Computed values

Task: estimate the CHGNet 0.3.0 (machine-learned potential) result for Ge.
Answer: calculated Vickers hardness (empirical relation) 0.325 GPa, polycrystalline P-wave velocity 3.490 km s⁻¹, transverse acoustic velocity vT in polycrystalline form 0.653 km s⁻¹ and Debye temperature from elastic constants 77.21 K
When it is measured, the microindentation hardness is 800 kgf/mm² (single crystal), the longitudinal speed of sound is 5.5 km/s (single crystal), the transverse speed of sound is 3.26 km/s and the Debye temperature is 360 K (3-layer polytype, calorimetric, fitted where Cm = half of 3R).

Task: estimate the MACE-MPA-0 (machine-learned potential) result for Al4PN3 (P-43m, no. 215).
Answer: calculated Vickers hardness (empirical relation) 10.71 GPa, polycrystalline P-wave velocity 9.104 km s⁻¹, transverse acoustic velocity vT in polycrystalline form 4.876 km s⁻¹ and Debye temperature from elastic constants 696.9 K

Q: What does GFN1-xTB (tight binding) give for Si3Ge5 (P-43m, no. 215)?
A: The calculated Vickers hardness (empirical relation) is 5.655 GPa, the polycrystalline P-wave velocity is 5.593 km s⁻¹, the transverse acoustic velocity vT in polycrystalline form is 3.073 km s⁻¹ and the Debye temperature from elastic constants is 356.5 K.

Q: What does DFT-LDA give for zinc-blende GaN (F-43m, no. 216)?
A: The calculated Vickers hardness (empirical relation) is 15.84 GPa, the polycrystalline P-wave velocity is 7.657 km s⁻¹, the transverse acoustic velocity vT in polycrystalline form is 4.169 km s⁻¹ and the Debye temperature from elastic constants is 613.1 K.
Measurements on it find a Knoop hardness of 1830 kgf/mm² (zincblende). Measurements on GaN (P63mc) find a longitudinal speed of sound of 7.799 km/s (single crystal, average of measured single-crystal elastic constants) and a transverse speed of sound of 4.44 km/s (from the single-crystal elastic constants). Measurements on GaN (wurtzite, P63mc) find a Debye temperature of 600 K.

Q: What does PET-OMat-S+D3(BJ) (machine-learned potential) give for AlN (F-43m)?
A: The calculated Vickers hardness (empirical relation) is 19.15 GPa, the polycrystalline P-wave velocity is 10.62 km s⁻¹, the transverse acoustic velocity vT in polycrystalline form is 6.238 km s⁻¹ and the Debye temperature from elastic constants is 941.9 K.
Experiment gives AlN (P63mc) a longitudinal speed of sound of 11.27 km/s and a transverse speed of sound of 6360 m/s. Experiment gives AlN (wurtzite, P63mc) a Vickers hardness of 1230 kgf/mm² and a Debye temperature of 680 °C.

Q: What does PET-OMat-S (machine-learned potential) give for Sn3SiC4 (P-43m, no. 215)?
A: The calculated Vickers hardness (empirical relation) is 15.15 GPa, the polycrystalline P-wave velocity is 6.732 km s⁻¹, the transverse acoustic velocity vT in polycrystalline form is 4.055 km s⁻¹ and the Debye temperature from elastic constants is 544.9 K.

Task: estimate the PET-OMAD-S (machine-learned potential) result for diamond cubic Si (Fd-3m).
Answer: calculated Vickers hardness (empirical relation) 7.661 GPa, polycrystalline P-wave velocity 8.177 km s⁻¹, transverse acoustic velocity vT in polycrystalline form 4.671 km s⁻¹ and Debye temperature from elastic constants 568.8 K
In experiments on it, the Vickers hardness is 12 GPa, the longitudinal speed of sound is 9 km/s (cubic), the transverse speed of sound is 5420 m/s, or 5.42 km/s (average value) and the Debye temperature is 640 K.

Task: estimate the optB86b-vdW result for InN (F-43m, no. 216).
Answer: calculated Vickers hardness (empirical relation) 7.529 GPa, polycrystalline P-wave velocity 5.359 km s⁻¹, transverse acoustic velocity vT in polycrystalline form 2.716 km s⁻¹ and Debye temperature from elastic constants 361.0 K
In experiments on InN (P63mc), the Vickers hardness is 11.2 GPa and the Debye temperature is 660 K (calorimetric, fit over narrow temperature range, heat capacity Debye fit).

Q: What does r²SCAN give for zinc-blende InSb (F-43m)?
A: The calculated Vickers hardness (empirical relation) is 3.309 GPa, the polycrystalline P-wave velocity is 3.582 km s⁻¹, the transverse acoustic velocity vT in polycrystalline form is 1.982 km s⁻¹ and the Debye temperature from elastic constants is 200.6 K.
As measured, it has a Knoop hardness of 223 kgf/mm² (zincblende, 300 K), a longitudinal speed of sound of 3.8 km/s, a transverse speed of sound of 1.91 km/s (293 K) and a Debye temperature of 202 K.

Q: What does GFN1-xTB (tight binding) give for B4PN3 (P-43m, no. 215)?
A: The calculated Vickers hardness (empirical relation) is 36.34 GPa, the polycrystalline P-wave velocity is 13.70 km s⁻¹, the transverse acoustic velocity vT in polycrystalline form is 8.582 km s⁻¹ and the Debye temperature from elastic constants is 1445 K.

Task: estimate the GGA-PBEsol result for In4Sb3P (P-43m, no. 215).
Answer: calculated Vickers hardness (empirical relation) 3.358 GPa, polycrystalline P-wave velocity 3.735 km s⁻¹, transverse acoustic velocity vT in polycrystalline form 2.006 km s⁻¹ and Debye temperature from elastic constants 209.8 K

Task: estimate the DFT-LDA result for SnSi7 (P-43m, no. 215).
Answer: calculated Vickers hardness (empirical relation) 8.251 GPa, polycrystalline P-wave velocity 7.200 km s⁻¹, transverse acoustic velocity vT in polycrystalline form 4.207 km s⁻¹ and Debye temperature from elastic constants 501.9 K

Task: estimate the PET-OMat-S (machine-learned potential) result for GaP.
Answer: calculated Vickers hardness (empirical relation) 7.539 GPa, polycrystalline P-wave velocity 5.946 km s⁻¹, transverse acoustic velocity vT in polycrystalline form 3.530 km s⁻¹ and Debye temperature from elastic constants 422.7 K
As measured, it has a Knoop hardness of 950 kgf/mm² (zinc-blende), a longitudinal speed of sound of 6.3 km/s, a transverse speed of sound of 3.75 km/s and a Debye temperature of 446 K (300 K).

Q: What does RPBE give for In4Sb3As (P-43m, no. 215)?
A: The calculated Vickers hardness (empirical relation) is 2.908 GPa, the polycrystalline P-wave velocity is 3.463 km s⁻¹, the transverse acoustic velocity vT in polycrystalline form is 1.933 km s⁻¹ and the Debye temperature from elastic constants is 193.7 K.

Q: What does GGA-PBEsol give for In4N3P (P-43m, no. 215)?
A: The calculated Vickers hardness (empirical relation) is 6.308 GPa, the polycrystalline P-wave velocity is 5.146 km s⁻¹, the transverse acoustic velocity vT in polycrystalline form is 2.585 km s⁻¹ and the Debye temperature from elastic constants is 331.4 K.

Q: What does PET-OMAD-S (machine-learned potential) give for C (Fd-3m, no. 227)?
A: The calculated Vickers hardness (empirical relation) is 71.06 GPa, the polycrystalline P-wave velocity is 17.20 km s⁻¹, the transverse acoustic velocity vT in polycrystalline form is 11.51 km s⁻¹ and the Debye temperature from elastic constants is 2107 K.
Experiment gives it a microindentation hardness of 8000 kgf/mm² (diamond, 50 g load), a longitudinal speed of sound of 18.2 km/s (diamond, 298 K), a transverse speed of sound of 12.8 km/s (diamond) and a Debye temperature of 2250 K (compiled low-temperature limit).

Q: What does PET-OMat-S+D3(BJ) (machine-learned potential) give for InAs (Pa-3)?
A: The calculated Vickers hardness (empirical relation) is 3.755 GPa, the polycrystalline P-wave velocity is 3.778 km s⁻¹, the transverse acoustic velocity vT in polycrystalline form is 2.019 km s⁻¹ and the Debye temperature from elastic constants is 227.2 K.
In the lab, InAs (F-43m) shows a microindentation hardness of 380 kgf/mm², a longitudinal speed of sound of 4.35 km/s, a transverse speed of sound of 2.35 km/s and a Debye temperature of 249 K (bulk value).

Task: estimate the GGA-PBEsol result for Ga3InAs4 (P-43m, no. 215).
Answer: calculated Vickers hardness (empirical relation) 5.532 GPa, polycrystalline P-wave velocity 4.555 km s⁻¹, transverse acoustic velocity vT in polycrystalline form 2.607 km s⁻¹ and Debye temperature from elastic constants 298.9 K

Task: estimate the SevenNet-0 (machine-learned potential) result for In3GaP4 (P-43m, no. 215).
Answer: calculated Vickers hardness (empirical relation) 4.156 GPa, polycrystalline P-wave velocity 4.625 km s⁻¹, transverse acoustic velocity vT in polycrystalline form 2.480 km s⁻¹ and Debye temperature from elastic constants 282.1 K

Task: estimate the SevenNet-0 (machine-learned potential) result for zinc-blende AlP.
Answer: calculated Vickers hardness (empirical relation) 4.633 GPa, polycrystalline P-wave velocity 7.415 km s⁻¹, transverse acoustic velocity vT in polycrystalline form 3.645 km s⁻¹ and Debye temperature from elastic constants 442.8 K
When AlP (F-43m) is measured, the Knoop hardness is 500 kgf/mm² (zincblende, 300 K) and the Debye temperature is 687 K (300 K).

Q: What does GGA-PBE give for GaSb?
A: The calculated Vickers hardness (empirical relation) is 4.316 GPa, the polycrystalline P-wave velocity is 3.972 km s⁻¹, the transverse acoustic velocity vT in polycrystalline form is 2.317 km s⁻¹ and the Debye temperature from elastic constants is 246.6 K.
When GaSb (F-43m) is measured, the Knoop hardness is 4.48 GPa (sphalerite, varies by 0.27 GPa with indenter orientation), the longitudinal speed of sound is 4.3 km/s, the transverse speed of sound is 2.52 km/s and the Debye temperature is 265 K (bulk value).

Task: estimate the GGA-PBE result for In4SbAs3 (P-43m, no. 215).
Answer: calculated Vickers hardness (empirical relation) 3.437 GPa, polycrystalline P-wave velocity 3.815 km s⁻¹, transverse acoustic velocity vT in polycrystalline form 2.078 km s⁻¹ and Debye temperature from elastic constants 218.0 K

Q: What does DFT-LDA give for Sn5C3 (P-43m, no. 215)?
A: The calculated Vickers hardness (empirical relation) is 7.937 GPa, the polycrystalline P-wave velocity is 4.962 km s⁻¹, the transverse acoustic velocity vT in polycrystalline form is 2.769 km s⁻¹ and the Debye temperature from elastic constants is 343.6 K.

Task: estimate the GFN1-xTB (tight binding) result for α-Sn.
Answer: calculated Vickers hardness (empirical relation) 2.426 GPa, polycrystalline P-wave velocity 3.741 km s⁻¹, transverse acoustic velocity vT in polycrystalline form 1.675 km s⁻¹ and Debye temperature from elastic constants 172.9 K
As measured, Sn (Fd-3m) has a Debye temperature of 210 K (gray). As measured, Sn (I41/amd) has a Knoop hardness of 7.1 kgf/mm² (100 g load, mechanically polished), a longitudinal speed of sound of 3380 m/s (293 K) and a transverse speed of sound of 1670 m/s (298 K, rolled).

Task: estimate the PET-OMAD-S (machine-learned potential) result for AlAs (Pa-3).
Answer: calculated Vickers hardness (empirical relation) 5.780 GPa, polycrystalline P-wave velocity 5.404 km s⁻¹, transverse acoustic velocity vT in polycrystalline form 3.081 km s⁻¹ and Debye temperature from elastic constants 369.6 K
Experimentally, AlAs (F-43m) has a longitudinal speed of sound of 5.7 km/s (approximate, derived from GaAs/AlAs superlattice line frequencies with elastic model, along growth axis, Raman folded acoustic phonons). Experimentally, AlAs (cubic, F-43m) has a Debye temperature of 417 K (300 K). Experimentally, AlAs (zincblende, F-43m) has a Vickers hardness of 5 GPa.

Task: estimate the MACE-MPA-0 (machine-learned potential) result for zinc-blende BP (F-43m, no. 216).
Answer: calculated Vickers hardness (empirical relation) 14.31 GPa, polycrystalline P-wave velocity 9.607 km s⁻¹, transverse acoustic velocity vT in polycrystalline form 5.632 km s⁻¹ and Debye temperature from elastic constants 821.0 K
In experiments on BP (F-43m), the microindentation hardness is 32 GPa (sphalerite, 100 g load) and the Debye temperature is 985 K.

Task: estimate the GFN1-xTB (tight binding) result for Al2PAs (P213, no. 198).
Answer: calculated Vickers hardness (empirical relation) 5.451 GPa, polycrystalline P-wave velocity 5.805 km s⁻¹, transverse acoustic velocity vT in polycrystalline form 3.253 km s⁻¹ and Debye temperature from elastic constants 400.8 K

Task: estimate the GFN1-xTB (tight binding) result for Al4PAs3 (P-43m, no. 215).
Answer: calculated Vickers hardness (empirical relation) 4.602 GPa, polycrystalline P-wave velocity 5.600 km s⁻¹, transverse acoustic velocity vT in polycrystalline form 2.949 km s⁻¹ and Debye temperature from elastic constants 352.8 K

Q: What does PET-OMAD-S (machine-learned potential) give for luzonite-type Ga3InP4?
A: The calculated Vickers hardness (empirical relation) is 5.867 GPa, the polycrystalline P-wave velocity is 5.395 km s⁻¹, the transverse acoustic velocity vT in polycrystalline form is 2.989 km s⁻¹ and the Debye temperature from elastic constants is 357.2 K.

Task: estimate the PET-OMAD-S (machine-learned potential) result for Ga4N3P (P-43m, no. 215).
Answer: calculated Vickers hardness (empirical relation) 11.79 GPa, polycrystalline P-wave velocity 6.694 km s⁻¹, transverse acoustic velocity vT in polycrystalline form 3.776 km s⁻¹ and Debye temperature from elastic constants 527.4 K